Calculated properties

Measurements on NaNbO3 (R3c) find a volume of 11.93 Å³/atom (84 K, diffraction). N-phase NaNbO₃ was studied in MACE-MPA-0 (machine-learned potential), where its atomic volume equals 13 Å³/atom.

When Cd2P3Cl (Cc) is measured, the volume is 22.13 Å³/atom (diffraction). Within PBE, Cd₂P₃Cl (C2/c) is found to have an atomic volume of 23 Å³/atom.

ReFe₃ (P6₃/mmc) was studied in r2SCAN, where its atomic volume equals 11 Å³/atom.

PdAuSn₈ (C222) was studied in PBE, where its atomic volume equals 26 Å³/atom.

In the lab, GaPO4 (P3121) shows a volume of 12.60 Å³/atom (173 K, diffraction). GaPO4 (I-4) was studied in PET-OMat-S+D3(BJ) (machine-learned potential), where its atomic volume equals 15 Å³/atom.

Within AM05, ordered CdS₀.₅Se₀.₅ (P3m1) is found to have an atomic volume of 27 Å³/atom.

Ca₃PbI₈ (P3̄m1) was studied in PET-MAD-S 1.6+D3(BJ) (machine-learned potential), where its atomic volume equals 41 Å³/atom.

ZrAsBr (P3m1) was studied in MACE-MPA-0+D3(BJ) (machine-learned potential), where its atomic volume equals 26 Å³/atom.

In experiments on CdSe (P63mc), the volume is 28.05 Å³/atom (diffraction). Within PBE, wurtzite CdSe (P6₃mc) is found to have an atomic volume of 30 Å³/atom.

In the lab, LiNbO3 (R3c) shows a volume of 10.62 Å³/atom (293 K, diffraction). ferroelectric LiNbO₃ was studied in SevenNet-0+D3(BJ) (machine-learned potential), where its atomic volume equals 11 Å³/atom.

TiNbSi4 (F222) was studied in MACE-MPA-0 (machine-learned potential), where its atomic volume equals 14 Å³/atom.

LaFeSi (P4/nmm) was studied in PET-OMat-S (machine-learned potential), where its atomic volume equals 20 Å³/atom.